Computed values

Formula, Symmetry, System, Method, Remark, Result, lab value
MgAuB4, "P6/mmm, hexagonal", -, DFT-r2SCAN, -, density of states N(E) averaged over approximately E_F ± 0.2 eV 0.271 states/eV per atom, -
Pt2NiAgAl6, "P3m1, trigonal", -, DFT-r2SCAN, -, calculated band gap 0.00 eV, -
HfSnPt2S8, "C2/m, monoclinic", cell parameters taken from HfSnPt2Se8, rev-vdW-DF2, -, calculated band gap 0.00 eV, -
Ru3Co4Sn2, "P-3m1, trigonal", -, optB86b-vdW, not the ground state; doubtful: it includes the strain energy of another functional's geometry, formation enthalpy 0.23 eV/atom, -
C4H16Cl6N2Pt, Immm, "-2.4% uniaxial strain along [100], other dimensions held", r2SCAN+D3(BJ), doubtful, effective mass of electrons 1.56 m_0, -
Cd7Se3Te4, "R3m, rhombohedral", -, DFT-r2SCAN, -, D_calc 5.595 g/cc; ⟨d_NN⟩ 2.732 Å; unit-cell parameter a 4.516 Å; unit-cell parameter c 77.35 Å; average nearest-neighbor distance at the 4-coordinate Se site 2.704 Å, -
Cd3Mg2Se3TeS, "Cm, monoclinic", -, DFT-HSE06, -, D_calc 4.600 g/cc; ⟨d_NN⟩ 2.591 Å; unit-cell parameter a 22.44 Å; b 4.314 Å; unit-cell parameter c 6.058 Å; conventional-cell β 105.6 °, -
hexagonal Na2CO3, -, ε_biax = -0.5% in the (0001) plane, DFT-HSE06, -, unit-cell parameter a 5.192 Å; unit-cell parameter c 6.314 Å; D_calc 2.388 g/cc; ⟨d_NN⟩ 1.676 Å; shortest Na–neighbor distance in the first coordination shell 2.333 Å; maximum first-shell bond length around sodium 2.605 Å, "unstrained Na2CO3 (C2/m): density = 2.533 g/cm³ (given as specific gravity); unstrained Na2CO3 (α, Na2SO4(I) type, P63/mmc): a = 5.22, c = 6.75 Å (high-temperature hexagonal phase)"
W, Pm-3n, -2% uniaxial strain along [111], DFT-r2SCAN, -, "strain energy per atom 6.182 meV per atom; uniaxial stress (+ tensile, − compressive) -5.965 GPa", -
RhPtNiGa, "F-43m, cubic", ε_biax = +1.5% in the (110) plane, DFT-PBEsol, -, calculated band gap 0.00 eV, -
Mg2SiGeO6, "P1, triclinic", "+1.5% [001] uniaxial strain, lateral dimensions fixed", DFT-r2SCAN, doubtful, harmonic average of the effective mass of holes over crystal directions 1.671 m_0, -
NaBiS2, R3m, -, WC, -, harmonic average of the effective mass of holes over crystal directions 0.879 m_0, -
Co3Ni3Ge2Si4, "Pm, monoclinic", pressure: 8 GPa, DFT (LDA), "doubtful: the average over energy may be far from the value at the Fermi level itself, and can even change the other way", density of states N(E) averaged over approximately E_F ± 0.4 eV 0.511 states/eV per atom, -
C5BCl2MnO5, "Fdd2, orthorhombic", pressure: 3 GPa, rVV10, -, average volume per atom 14.3 Å3/atom, "C5BCl2MnO5 (Fdd2) at ambient pressure: volume = 17.30 Å³/atom (173 K, diffraction)"
K2NaFeBr6, "Fm-3m, cubic", -, mBEEF, not the ground state, magnetic moment 0.50 μB per atom, -
WAlO4, "C2/m, monoclinic", ε_biax = +2% in the (100) plane, PET-MAD-S 1.6+D3(BJ) (machine-learned potential), -, strain energy per atom 10.47 meV per atom; mean in-plane stress (negative in compression) 8.260 GPa, -